Simulation summary

Within PBEsol, Cr₄HfSe₈ (P3̄m1) is found to have a magnetic moment of 0.8 μB per atom.
Within AM05, Hf₃FeRh₂ (P4/mmm) (under biaxial strain of +1.2% in the (001) plane) (remark: doubtful) is found to have a magnetic moment of 0.1 μB per atom.
Within PBEsol, SrCr₂NiF₈ (Cmmm) is found to have a magnetic moment of 0.7 μB per atom.
VNbO₄ (Cmm2) (↑↑↓ spin order) was studied in LDA, where its magnetic moment equals 0.1 μB per atom.
FePd2Cu (I4/mmm) (spins 90° spiral) was studied in PBEsol, where its magnetic moment equals 0.0 μB per atom.
Within PBEsol, Mn3Rh (P-4m2) (+3.6% shear strain between [001] and [110]) is found to have a magnetic moment of 0.0 μB per atom.
Within GAM, PuSi (Pnma) is found to have a magnetic moment of 3.0 μB per atom. Measurements on it find a saturation moment per atom of 0.165 μB (saturation magnetisation).
Within MVS, SmNiRuGe₂ (I4̄m2) (under 3 GPa pressure) is found to have a magnetic moment of 1.2 μB per atom.